GaAl<sub>2</sub>BAs<sub>4</sub> in R3m
functional: DFT-HSE06
remark: doubtful: it includes the strain energy of another functional's geometry
ΔE<sub>f</sub>: -0.30 eV atom⁻¹

Hg<sub>3</sub>Sb<sub>2</sub>AsP<sub>3</sub> in P31m
functional: r2SCAN+D3(BJ)
atomic volume: 27.8 Å3/atom

BAl<sub>3</sub>P<sub>3</sub>As in Pm
functional: DFT (LDA)
ΔE<sub>f</sub>: -0.36 eV atom⁻¹

hexagonal ZnSe, at 4 GPa
functional: DFT-PBEsol
compression modulus: 82 GPa
lab value: ZnSe (zincblende, F-43m) at ambient pressure: bulk modulus 62.4 GPa

YCuAg in C2/m
functional: MACE-MPA-0 (machine-learned potential)
atomic volume: 20.2 Å3/atom

Mg2RhIn3 in R-3m
functional: PBEsol+DMFT
computed band gap: 0.00 eV

PbTiTeO<sub>6</sub> in P312
functional: SevenNet-0 (machine-learned potential)
elastic tensor component C<sub>44</sub>: 30.36 GPa
Voigt-Reuss-Hill Poisson ratio ν<sub>VRH</sub>: 0.314
longitudinal wave velocity of the polycrystalline aggregate: 4.670 km/s
polycrystalline transverse sound velocity: 2.430 km/s
θ<sub>D</sub>^el: 331.6 K

V2Ag3Au5 in Amm2
functional: DFT-r2SCAN
density ρ: 13.76 g/cm³
⟨d<sub>NN</sub>⟩: 2.821 Å
lattice parameter a: 4.111 Å
cell length b: 4.104 Å
lattice parameter c: 20.17 Å
mean interatomic distance between gold and its 12 nearest neighbouring atoms: 2.906 Å

Zr<sub>5</sub>TaC<sub>2</sub>N<sub>4</sub> in P-6m2
functional: OFR2
ΔE<sub>f</sub>: -1.47 eV atom⁻¹

Cs<sub>2</sub>SnHgBr<sub>6</sub> in R-3, (0001) in-plane biaxial strain of +3.6%
functional: DFT-PBEsol
strain energy E<sub>s</sub>: 8.649 meV per atom
mean biaxial stress (tension positive): 1.085 GPa

Ti<sub>2</sub>CuSn in P4/mmm
functional: DFT-r2SCAN
wavenumber of the lowest-lying optical phonon at the Brillouin zone centre (negative if imaginary): 127.4 cm⁻¹
ρ<sub>ab</sub> (phonon-limited, 300 K): 19.89 micro-ohm cm
e-ph resistivity at 300 K (I ∥ c): 40.53 micro-ohm cm
electron-phonon mass enhancement parameter λ: 0.369
electronic mean free path at T = 300 K: 4.423 nm

NbVMo<sub>4</sub> in Cmmm
functional: HISS
atomic volume: 15.2 Å3/atom

CaNiN in P4<sub>2</sub>/mmc
functional: SOGGA
ΔE<sub>f</sub>: -0.72 eV atom⁻¹

Ga<sub>4</sub>AsSb<sub>3</sub> in Pmm2
functional: DFT-HSE06
computed band gap: 0.61 eV
lab value: GaAs0.25Sb0.75 (alloy, F-43m): band gap 0.68 eV (polycrystal, 300 K, optical)

Z-phase NbCrN, under uniaxial strain of -1% in the [001] direction
functional: DFT-PBEsol
wavenumber of the lowest-lying optical phonon at the Brillouin zone centre (negative if imaginary): 138.8 cm⁻¹

Al4PAs2Sb in I-4
functional: r2SCANh
computed band gap: 1.86 eV

WMoRuNi in Pmmm
functional: DFT-PBEsol
average DOS within approximately ±0.2 eV of the Fermi level: 0.588 states/eV per atom
average band velocity magnitude at E<sub>F</sub>: 4.978 10⁵ m/s
Hill shear modulus: 133.0 GPa
Young's modulus E in the Hill approximation: 347.2 GPa
free-carrier plasma energy averaged over all directions: 6.065 eV
orientation-averaged ρλ product: 8.020 10⁻¹⁶ Ω m²

KAuF6 in R-3m
functional: DFT-HSE06
remark: without LO-TO splitting
top zone-centre optical mode: 640 cm⁻¹

GaSc<sub>3</sub>N<sub>3</sub>As in P3m1
functional: DFT-HSE06
atomic volume: 16.1 Å3/atom

Ni4SnSiO8 in F-43m
functional: MACE-MPA-0 (machine-learned potential)
polycrystalline transverse sound velocity: 3.542 km/s
θ<sub>D</sub>^el: 537.4 K

monoclinic VBiO4 in C2/c
functional: DFT-HSE06
atomic volume: 12.7 Å3/atom
lab value: volume 12.88 Å³/atom (295 K, diffraction)

BaCuP in P6<sub>3</sub>/mmc
functional: PBEsol+D3(BJ)
atomic volume: 21.7 Å3/atom

MgPb<sub>2</sub>Se<sub>3</sub> in P-3m1
functional: DFT-r2SCAN
hole effective mass (harmonic mean over directions): 0.206 m_e

MoTlOCl4 in C2, +0.75% biaxial strain in the (100) plane
functional: rVV10
wavenumber of the lowest-lying optical phonon at the Brillouin zone centre (negative if imaginary): 30.52 cm⁻¹

Au<sub>2</sub>HgSiS<sub>3</sub>Te in Cm
functional: DFT-HSE06
density ρ: 6.639 g/cm³
⟨d<sub>NN</sub>⟩: 2.298 Å
lattice parameter a: 9.476 Å
cell length b: 7.638 Å
lattice parameter c: 7.274 Å
lattice angle β of the conventional cell: 126.5 deg

Al<sub>7</sub>InO<sub>12</sub> in Pm
functional: SevenNet-0 (machine-learned potential)
atomic volume: 12.4 Å3/atom

Ga<sub>2</sub>AlP<sub>2</sub>Sb in I-4m2, at 4.5 GPa
functional: TM
remark: doubtful: the cell may not be fully relaxed
computed band gap: 0.65 eV

PtS6F2 in C2/m
functional: r2SCAN+rVV10
remark: without LO-TO splitting
top zone-centre optical mode: 552 cm⁻¹

CoSi in Pnma
functional: DFT-r2SCAN
wavenumber of the lowest-lying optical phonon at the Brillouin zone centre (negative if imaginary): 153.2 cm⁻¹

SnGeSiO6 in P312, -4.5% biaxial strain in the (0001) plane
functional: DFT-HSE06
atomic volume: 9.0 Å3/atom

TaTiMo<sub>10</sub> in P-1
functional: DFT-r2SCAN
atomic volume: 15.8 Å3/atom

KAgSnF6 in P312
functional: DFT-r2SCAN
density ρ: 3.879 g/cm³
⟨d<sub>NN</sub>⟩: 2.109 Å
lattice parameter a: 5.999 Å
mean distance between the tin site and the 6 closest atoms: 1.978 Å